Simulation summary

## VMoO5 (vanadyl molybdate) in P4/n
LDA results
spin moment of V: 0.32 μB
experiment: ordered moment = 0.41 μB (for V, 2 K, neutron powder diffraction)

## D022 VPt3 in I4/mmm
HSE06+D3 results
spin moment of V: 1.66 μB
spin moment of Pt: 0.25 μB
experiment: VPt3 (phase not stated): ordered moment = 1 μB (for V, 1.7 K, atomically ordered)

## V5Ge3 in I4/mcm
r2SCAN+rVV10 results
spin moment of V: 0.96 μB

## δ-vanadium mononitride
HSEsol results
spin moment of V: 1.29 μB

## layered VLiO2
PBE results
spin moment of V: 1.23 μB

## VOCl (vanadium(III) oxide chloride) in Pmmn
r2SCAN+D3 results
spin moment of V: 1.48 μB
experiment: ordered moment = 1.3 μB (for V, roughly, at 2 K, by neutron diffraction, on a powder)

## V2CAs MAX phase
rVV10 results
spin moment of V: 0.00 μB

## V4KO10 in Cmcm
r2SCAN results
spin moment of V: 0.24 μB

## Co3V in P63/mmc
PBE results
spin moment of V: 0.00 μB
spin moment of Co: 0.00 μB

## D022 Ni3V
r2SCAN-L results
spin moment of V: 0.00 μB
spin moment of Ni: 0.00 μB

## VCl3 (vanadium(III) chloride) in R-3
r2SCAN+D4 results
spin moment of V: 1.73 μB

## bcc vanadium
r2SCAN+rVV10 results
spin moment of V: 0.00 μB

## cubic trivanadium silicide
r2SCAN results
spin moment of V: 0.18 μB

## VNaSi2O6 pyroxene
LDA results
spin moment of V: 1.43 μB

## VLaI5O16 in P21/c
PBE results
spin moment of V: 0.65 μB

## CdI2-type VCl2 in P-3m1
optB88-vdW results
spin moment of V: 2.33 μB

## full-Heusler SnVNi2
rev-vdW-DF2 results
spin moment of V: 0.98 μB

## SnVRh2 in I4/mmm
AM05 results
spin moment of V: 0.99 μB

## calcite-type vanadium borate
HSE06 results
spin moment of V: 1.60 μB

## rock salt vanadium monoxide, geometry: r2SCAN+U
PBEsol with its own U and V results
spin moment of V: 2.25 μB

## A15 SnV3
PBE0 results
spin moment of V: 1.99 μB

## lacunar spinel GaV4Se8 in F-43m
LAK results
spin moment of V: 1.34 μB

## MoPt2-type Pt2V in Immm
LAK results
spin moment of V: 1.35 μB

## alpha-IrV in Cmmm
OFR2 results
spin moment of V: 0.00 μB

## L21 VRu2Ge
PBE0 results
spin moment of V: 1.09 μB

## Magnéli phase V5O9
r2SCAN+U results
spin moment of V: 1.42 μB

## V2NaO4 in C2/c
PBE+U results
spin moment of V: 1.41 μB

## 1T-vanadium diselenide
optB86b-vdW results
spin moment of V: 0.57 μB

## corundum-type vanadium(III) oxide in R-3c
HSEsol results
spin moment of V: 1.44 μB
experiment: ordered moment = 1.2 μB (for V)

## Cr3Si-type V3Ge
HSE06+D3 results
spin moment of V: 1.27 μB

## D022 vanadium trialuminide in I4/mmm
BEEF-vdW results
spin moment of V: 0.00 μB

## cubic V4GaS8
optB88-vdW results
spin moment of V: 1.08 μB
experiment: V4GaS8 (rhombohedral lacunar spinel, R3m): ordered moment = 0.22 μB (for V, 1.5 K, powder neutron diffraction)